DFT results

formula; symmetry; measured; method; volume per atom [Å³/atom]
C₁₀H₁₈Br₂N₄S₂Sn; #2; volume = 11.75 Å³/atom (293 K, diffraction); r²SCAN+D3(BJ); 11.2